DFT results

PBE gives a neutral carbon monovacancy in CSi3 (P-4m2) (calculated in a cell of 32 atoms) a DOS within ~0.4 eV of EF of 0.236 states/eV per atom.
PBEsol gives a neutral sulfur monovacancy (site 3 of 3) in a sheet of ordered WSe0.25S1.75 (calculated in a cell of 36 atoms) a distance between the outermost atomic planes of 3.403 angstrom, a mean radial shift ⟨Δr⟩ of the defect's first neighbours (negative if inward) of -0.027 angstrom and a maximum change in position of a host atom of 0.097 angstrom.
PBEsol predicts that the (1 1 1) facet of indium (In) (Im-3m) (8.6 Å thick) has an average nearest-neighbor distance ⟨dNN⟩ of 3.159 angstrom, a slab thickness d between the centres of the outermost atoms of 7.118 angstrom and a minimum interatomic distance of 3.127 angstrom.
PBE+D3(BJ) predicts that ordered InSe0.5S0.5 (P-3m1) has a lowest ω_opt(Γ) (< 0 if imaginary) of 19.82 cm⁻¹.
LDA predicts that a two-dimensional (2D) nanosheet of CdI2-type ferrous iodide (number of layers: 3) (remark: not the ground state) has a DOS within ~0.2 eV of EF of 1.296 states/eV per atom, a spin polarisation of the electronic states near the Fermi level of -99.23 % and a max. atomic spin moment ms of 3.450 Bohr magnetons.
LDA predicts that Si2GeSn (R3m) (remark: doubtful: it includes the strain energy of another functional's geometry) has an E_form of 0.1 eV atom⁻¹.
LDA predicts that As substituting for S in 1T-HfS2 (P-3m1) (under -1% of biaxial strain in the (0001) plane, 1 in 18) (remark: doubtful) has a M_tot per cell of 0.333 Bohr magnetons and a max. atomic spin moment ms of 0.077 Bohr magnetons.
PBEsol gives tetragonal silver monoxide a cell length a of 6.753 angstrom, a unit-cell parameter c of 9.233 angstrom, a ρ of 7.814 g/cm3, an average nearest-neighbor distance ⟨dNN⟩ of 2.044 angstrom and a minimum interatomic distance of 2.027 angstrom. Experimentally, AgO (I41/a) has a = 6.833, c = 9.122 Å (diffraction). Experimentally, AgO (P21/c) has a density of 7.483 g/cm³ (298 K).
HSE06 predicts that scandium-site hafnium in scandium oxysulfide (Sc2O2S) (P6_3/mmc) (substitution level 1/12) has a calculated largest energy gap near the Fermi level of 3.020 eV and a calculated gap between the highest occupied and lowest unoccupied levels of 0.000 eV.
PBEsol gives HfTiGe2Si2 (C2) a volume of 16 A^3/atom.
r2SCAN gives a (11-20)-oriented HfNbN2 surface (P-3m1) (4.5 Å thick) (remark: doubtful: it includes the strain energy of another functional's geometry) a specific surface energy of 2.6 J/m^2.
PBEsol gives cobalt-site nickel in CoAl7 (P-6m2) (substitution level 1/4) a DOS within ~0.4 eV of EF of 0.480 states/eV per atom, a M_tot per cell of 0.000 Bohr magnetons and a max. atomic spin moment ms of 0.000 Bohr magnetons.